Calculations on tetragonal ScPd$_{2}$Cu (space group I4/mmm, #139) with PBEsol yield a calculated band gap of 0.0 eV.
With HISS, we obtain for the (100) surface plane of tetragonal CaNi$_{2}$In$_{2}$ (space group I4/mmm, #139) (thickness t = 6.5 Å) a calculated band gap of 0.0 eV.
With HSE06, we obtain for the (010) surface plane of monoclinic Sc$_{6}$GeTe$_{5}$ (space group C2/m, #12) (thickness t = 12.2 Å) a calculated band gap of 0.0 eV.
Calculations on the (010) surface plane of orthorhombic Mg$_{2}$YAu (space group Cmcm, #63) (thickness t = 15.2 Å) with r2SCAN+SOC yield a calculated band gap of 0.0 eV.
With vdW-DF-C09, we obtain for tetragonal TiP (space group I4$_{1}$md, #109) a calculated band gap of 0.0 eV.
Calculations on the (11$\bar{2}$0) surface plane of trigonal Pt$_{2}$Ni$_{3}$Sn$_{4}$ (space group P3m1, #156) (thickness t = 6.2 Å) with r2SCAN yield a calculated band gap of 0.0 eV.
With PBEsol, we obtain for the (100) surface plane of tetragonal GdZnAsO (space group P4/nmm, #129) (thickness t = 3.9 Å) a calculated band gap of 0.5 eV.
Calculations on monoclinic ordered In$_{0.75}$Al$_{0.125}$Ga$_{0.125}$As$_{0.25}$Sb$_{0.75}$ (space group Cm, #8) with r2SCAN yield a calculated band gap of 0.0 eV.
With LDA, we obtain for orthorhombic RbNa$_{2}$P (space group Pmmn, #59) (remark: doubtful: the gap is so narrow that the bands may be crossed or inverted) a calculated band gap of 0.1 eV.
With vdW-DF, we obtain for orthorhombic HfNiBi (space group Pmma, #51) a calculated band gap of 0.0 eV.
Calculations on OsOCl2 (space group Immm) with r2SCAN yield a calculated band gap of 0.0 eV.
Calculations on the (101) surface plane of tetragonal Mg$_{8}$Bi (space group I4/mmm, #139) (thickness t = 12.1 Å) with PBEsol yield a calculated band gap of 0.0 eV.
With HSE06, we obtain for trigonal ordered Cs$_{0.5}$Li$_{2.5}$Bi (space group P3m1, #156) a calculated band gap of 0.4 eV.
With r2SCAN, we obtain for monoclinic PtTa$_{2}$Te$_{3}$Se$_{3}$ (space group Cm, #8) a calculated band gap of 0.0 eV.
Calculations on the (110) surface plane of orthorhombic Ni$_{5}$Ge (space group Cmme, #67) (thickness t = 6.0 Å) with r2SCAN yield a calculated band gap of 0.0 eV.
Calculations on Sc3Pt2Ga3 (space group P-62m) with r2SCAN yield a calculated band gap of 0.0 eV.
With r2SCAN+SOC, we obtain for the (11$\bar{2}$0) surface plane of rhombohedral ordered Ta$_{0.5}$Nb$_{0.5}$C (space group R3m, #160) (thickness t = 6.2 Å) a calculated band gap of 0.0 eV.
With HSE06, we obtain for the (10$\bar{1}$0) surface plane of trigonal ZrNiAuAl (space group P$\bar{3}$m1, #164) (thickness t = 3.7 Å) a calculated band gap of 0.0 eV.
Calculations on the (10$\bar{1}$0) surface plane of trigonal Li$_{3}$CeSb$_{2}$ (space group P$\bar{3}$m1, #164) (thickness t = 7.9 Å) with PBEsol+SOC yield a calculated band gap of 0.0 eV.
Calculations on tetragonal SrAu$_{2}$Al$_{2}$ (space group I4/mmm, #139) with HSE06 yield a calculated band gap of 0.0 eV.
Calculations on CdI2 (space group R-3m) with HSE06+D3 yield a calculated band gap of 3.3 eV. In the lab, CdI2 (P63mc) shows a band gap of 3.47 eV (an indirect gap, at an unstated temperature, from the absorption edge).
With PBEsol, we obtain for the (100) surface of InAu2Sb (space group Pmmn) (6.6 Å film) a calculated band gap of 0.0 eV.
Calculations on K2AgBr5 (space group I4mm) with GW (G0W0@r2SCAN) yield a calculated band gap of 1.0 eV.
Calculations on Cu2MoBr6 (space group R-3) with HSE06+D3(BJ) (remark: doubtful) yield a calculated band gap of 0.3 eV.